First-principles data

We ran revPBE on hcp Cd and found that its atomic volume is 24 Å^3/atom. Experiment gives it a volume of 21.59 Å³/atom (diffraction).
When half-Heusler BiPtLu is calculated with r2SCAN meta-GGA, the atomic volume is 24 Å^3/atom.
When RbBO2 in R-3c is calculated with PET-MAD (a learned potential that was trained on r2SCAN), at its own relaxed structure and not DFT's, the atomic volume is 16 Å^3/atom. In the lab, RbBO2 (R-3c) shows a volume of 16.12 Å³/atom (293 K, diffraction).
We ran vdW-DF3-opt2 on orthorhombic Ba2SiO4 and found that its atomic volume is 16 Å^3/atom. In the lab, it shows a volume of 15.84 Å³/atom (diffraction).
When D019 Al3Y is calculated with optB86b-vdW, the atomic volume is 20 Å^3/atom.
When L12 IrMn3 is calculated with r2SCAN0, the atomic volume is 15 Å^3/atom.
When C14 ScFe2 in P63/mmc is calculated with revTPSS, the atomic volume is 14 Å^3/atom. When ScFe2 (Fd-3m) is measured, the volume is 14.53 Å³/atom (diffraction).
When AuTeI in P2_1/c is calculated with HSE06 hybrid DFT, the atomic volume is 37 Å^3/atom. As measured, it has a volume of 32.36 Å³/atom (diffraction).
We ran GGA-PBE on corundum (Al2O3) and found that its atomic volume is 9 Å^3/atom. Experimentally, Al2O3 (R-3c) has a volume of 8.49 Å³/atom (298 K, diffraction).
When Magnéli phase V5O9 in P-1 is calculated with r2SCANh, the atomic volume is 10 Å^3/atom. In experiments on it, the volume is 10.09 Å³/atom (diffraction).
We ran PBE0 on A15 IrTi3 and found that its atomic volume is 16 Å^3/atom. When it is measured, the volume is 15.71 Å³/atom (diffraction).
When InBr in Cmcm is calculated with revPBE (remark: it relaxed far from the starting structure), the atomic volume is 55 Å^3/atom. Measurements on it find a volume of 32.67 Å³/atom (diffraction).
We ran r2SCANh on La2O6S in C2/c and found that its atomic volume is 14 Å^3/atom.
When InNaO2 in R-3m is calculated with LAK, the atomic volume is 13 Å^3/atom.
When Cd2EuP2 in P-3m1 is calculated with r2SCAN meta-GGA, the atomic volume is 23 Å^3/atom.
When AlB2-type MgB2 in P6/mmm is calculated with rev-vdW-DF2, the atomic volume is 10 Å^3/atom. In the lab, it shows a volume of 9.68 Å³/atom (diffraction).
We ran RPBE on RhGe in Pnma and found that its atomic volume is 16 Å^3/atom. Experiment gives it a volume of 15.01 Å³/atom (diffraction).
We ran SCAN on CrSi in P2_13 and found that its atomic volume is 12 Å^3/atom. Experimentally, it has a volume of 12.33 Å³/atom (diffraction).
When mullite-type Fe4Bi2O9 is calculated with r2SCAN0, the atomic volume is 13 Å^3/atom. Experiment gives it a volume of 13.34 Å³/atom (diffraction).
We ran DFT-LDA on CrCs2O4 in Pnma and found that its atomic volume is 19 Å^3/atom. Experiment gives it a volume of 20.71 Å³/atom (diffraction).
When ferberite (FeWO4) in P2/c is calculated with HSE06 hybrid DFT, the atomic volume is 11 Å^3/atom. In the lab, it shows a volume of 11.31 Å³/atom (diffraction).
We ran r2SCANh on full-Heusler SnTiPd2 and found that its atomic volume is 16 Å^3/atom.
When ZnO is calculated with SCAN, the atomic volume is 12 Å^3/atom. In experiments on ZnO (P63mc), the volume is 11.90 Å³/atom (293 K, diffraction).
We ran r2SCAN+D3 on MnGeP2 in I-42d (remark: D3 may have made this false) and found that its atomic volume is 20 Å^3/atom.
We ran rVV10 on K3NaSn3Se8 in P4/nbm and found that its atomic volume is 31 Å^3/atom.
When Lu5Ge3 in P6_3/mcm is calculated with HSEsol, the atomic volume is 23 Å^3/atom.
When brannerite-type V2MgO6 is calculated with RPBE (remark: it relaxed far from the starting structure), the atomic volume is 17 Å^3/atom. When it is measured, the volume is 11.28 Å³/atom (diffraction).
We ran r2SCAN meta-GGA on C15 Al2Sc in Fd-3m and found that its atomic volume is 18 Å^3/atom.
When monoclinic ThC2 is calculated with HSEsol, the atomic volume is 15 Å^3/atom. In the lab, ThC2 (C2/c) shows a volume of 14.69 Å³/atom (diffraction).
When SnVFe2 in Fm-3m is calculated with LAK, the atomic volume is 16 Å^3/atom. Experiment gives it a volume of 13.23 Å³/atom (diffraction).
We ran HSE06 hybrid DFT on In3Ce in Pm-3m and found that its atomic volume is 26 Å^3/atom. As measured, it has a volume of 25.80 Å³/atom (diffraction).
When GdNi in Cmcm is calculated with r2SCAN0, the atomic volume is 20 Å^3/atom. Measurements on it find a volume of 20.66 Å³/atom (diffraction).